{"compound": "C4H10N2O4", "space_group": "Pccn", "system": "+2% isotropic strain within the (010) plane", "method": "r2SCAN+D3(BJ)", "energy relative to the unstrained structure [meV atom⁻¹]": 0.569, "average in-plane stress (tensile positive) [GPa]": 0.548}
{"compound": "Ba2CaSb2", "space_group": "P-3m1", "method": "RPA@r2SCAN", "remark": "doubtful: it includes the strain energy of another functional's geometry", "formation energy per atom [eV/atom]": -1.11}
{"compound": "NaSrLaBr6", "space_group": "P3", "method": "HSE03", "calculated minimum direct energy gap [eV]": 4.973}
{"compound": "Cu4PbSiS4Se2", "space_group": "Cm", "method": "r²SCAN", "formation energy per atom [eV/atom]": -0.40}
{"compound": "2H-AgAlO2", "system": "[0001], [11-20] shear strain component = +6.75%", "method": "SOGGA11", "calculated minimum direct energy gap [eV]": 2.569}
{"compound": "MnVRh10", "space_group": "Imm2", "method": "PBEsol", "remark": "not the ground state", "calculated Eg [eV]": 0.00}
{"compound": "ZrRuFePb", "space_group": "F-43m", "method": "PBEsol", "incompressibility [GPa]": 187}
{"compound": "In2GaSb3", "space_group": "C2/c", "method": "BEEF-vdW", "remark": "doubtful: it includes the strain energy of another functional's geometry", "configurational energy (Immm ordering taken as zero) [meV atom⁻¹]": -1.369}
{"compound": "LaRu3B2", "space_group": "P6/mmm", "method": "r²SCAN", "atomic volume [A^3/atom]": 13.6, "lab value": "volume = 13.63 Å³/atom (diffraction)"}
{"compound": "C15H7Cl2N4O2", "space_group": "P21/c", "system": "at 0.5 gigapascals", "method": "HSE12s", "calculated minimum direct energy gap [eV]": 0.485, "hole effective mass (harmonic mean over directions) [m₀]": 0.993}
{"compound": "AsAl4B3N8", "space_group": "P3m1", "method": "rev-vdW-DF2", "atomic volume [A^3/atom]": 13.2}
{"compound": "Cu4NpO5", "space_group": "I4/m", "method": "PBEsol", "net magnetization [μ_B/atom]": 0.10}
{"compound": "HfPd2NiGe2", "space_group": "P-4m2", "method": "r²SCAN", "density ρ [g/cm³]": 10.24, "avg. NN distance rNN [Å]": 2.604, "length of lattice vector a [Å]": 3.811, "unit cell dimension c [Å]": 6.647, "average distance from the Hf site to its 12 nearest neighbors [Å]": 2.761}
{"compound": "Y6WO12", "space_group": "R-3", "method": "DD-RSH-CAM", "calculated Eg [eV]": 5.49}
{"compound": "Mg2Pd2Ga", "space_group": "Immm", "method": "PBEsol", "length of lattice vector a [Å]": 4.053, "unit-cell edge length b [Å]": 5.505, "unit cell dimension c [Å]": 7.691, "density ρ [g/cm³]": 6.410, "avg. NN distance rNN [Å]": 2.588}
{"compound": "PdNiInBi", "space_group": "P4mm", "method": "PBEsol", "formation energy per atom [eV/atom]": -0.06}